{"formula": "VAlO3", "sg": "R-3, #148", "case": "start: r²SCAN", "xc": "spin-polarised G0W0 from r²SCAN (with r²SCAN+U's spin-orbit coupling added)", "band gap by G0W0 from r2SCAN with spin-orbit coupling [eV]": 1.58, "splitting of the conduction edge between the spins by G0W0 from r2SCAN with spin-orbit coupling [eV]": 0.00, "margin from the conduction edge up to the lowest empty d level by G0W0 from r2SCAN with spin-orbit coupling [eV]": 0.00}
{"formula": "ordered MgSn0.5Si0.5N2", "sg": "I-42m, #121", "xc": "HSE06 hybrid DFT", "calculated band gap [eV]": 2.7}
{"formula": "Bi8CuAl7(BO3)16", "sg": "P1", "xc": "r2SCAN meta-GGA", "remark": "the magnetic order is undecided", "magnetic moment [μB/atom]": 0.0}
{"formula": "triclinic CaSi2O5", "case": "Be interstitial defect", "xc": "r²SCAN, against HSE06's band edges", "defect's donor level, below the conduction-band bottom [eV]": 1.91, "defect's deepest level, from the nearer band edge [eV]": 1.91}
{"formula": "AlMn3Nb2", "sg": "P63/mmc, #194", "case": "nonmagnetic calculation", "xc": "r2SCAN meta-GGA", "volume [Å³/atom]": 14}
{"formula": "ordered In0.5Ga0.5AlO3", "sg": "C2/c, #15", "xc": "r2SCAN meta-GGA", "energy of the cheapest swap of two unlike atoms [eV]": 0.35}
{"formula": "V16InLu15O64", "sg": "I-4m2, #119", "xc": "r2SCAN meta-GGA", "density [g/cm³]": 6.23, "energy above competing phases [meV/atom]": 4, "cohesive energy [eV/atom]": 6.56}
{"formula": "stannite SnCdCu2Te4(001) surface", "xc": "r2SCAN meta-GGA", "surface energy [J/m2]": 0.3}
{"formula": "Na4SiO4", "sg": "P-1", "lab value": "formation enthalpy -2100 kJ/mol (298 K, Kubaschewski's thermochemical tables)", "xc": "r²SCANh", "formation energy [eV/atom]": -2.3}
{"formula": "Zr2O", "sg": "P-31m, #162", "case": "nonmagnetic calculation", "xc": "r2SCAN meta-GGA", "volume [Å³/atom]": 16}
{"formula": "AlZr2Si2(310) surface", "sg": "P4/mbm, #127", "xc": "r2SCAN meta-GGA", "surface energy [J/m2]": 1.4}
{"formula": "TbRbSe2(10-14) surface", "sg": "R-3m, #166", "xc": "r²SCAN+rVV10", "remark": "4f levels left out", "semilocal electron affinity [eV]": 2.60, "semilocal ionisation energy [eV]": 4.81}
{"formula": "Bi2O6S", "sg": "Pnma, #62", "xc": "r²SCAN+rVV10", "shear modulus [GPa]": 32, "Young's modulus [GPa]": 88}
{"formula": "Ni7Si16As", "sg": "Fm-3m, #225", "xc": "r2SCAN meta-GGA", "bulk modulus [GPa]": 144}
{"formula": "Ni3V3Ta6C2", "sg": "Imm2, #44", "xc": "r2SCAN meta-GGA", "bulk modulus [GPa]": 247}
{"formula": "Hf3NaN4(021) surface", "sg": "Cmmm, #65", "xc": "r2SCAN meta-GGA", "work function [eV]": 2.2}
{"formula": "kagome iron monostannide", "xc": "r2SCAN meta-GGA", "density [g/cm³]": 7.89, "energy above competing phases [meV/atom]": 69, "cohesive energy [eV/atom]": 3.89, "states at Fermi level [per eV per atom]": 0.45}
{"formula": "Al3Th2Si4(010) surface", "sg": "Cmce, #64", "xc": "RPBE", "remark": "on (010), next to Al and Th, at a higher saddle than the lowest, with the bond at 1.23 Å", "transition-state energy for splitting N2 in RPBE [eV]": 1.158}
{"formula": "Ni5Si2", "sg": "Cccm, #66", "case": "Be interstitial defect", "xc": "r2SCAN meta-GGA", "volume that one added Be atom takes up [Å³]": 7.8, "change of the cell's net moment with one Be atom added [μB]": 0.00}
{"formula": "ordered ZnSe0.5S0.5", "sg": "P-4m2, #115", "xc": "r2SCAN meta-GGA", "magnetic moment [μB/atom]": 0.0}
{"formula": "AlMg2AgTe4", "sg": "I-42m, #121", "case": "Ag self-interstitial", "xc": "the study of a defect in HSE06 (with r²SCAN+rVV10's lattice and size correction)", "defect's donor level by HSE06, below the conduction-band bottom [eV]": 0.79, "defect's acceptor level by HSE06, above the valence-band top [eV]": 2.68, "defect's deepest level by HSE06, from the nearer band edge [eV]": 0.79}
{"formula": "RuIn11Zn12Ag12Se36", "sg": "Cm, #8", "xc": "r²SCAN+rVV10", "formation energy [eV/atom]": -0.6}
{"formula": "Ge2SiO6", "sg": "Ibam, #72", "xc": "r2SCAN meta-GGA", "formation energy [eV/atom]": -2.1}
{"formula": "Ag3ZrTe4", "sg": "P-43m", "xc": "r²SCAN+rVV10", "calculated band gap [eV]": 0.0}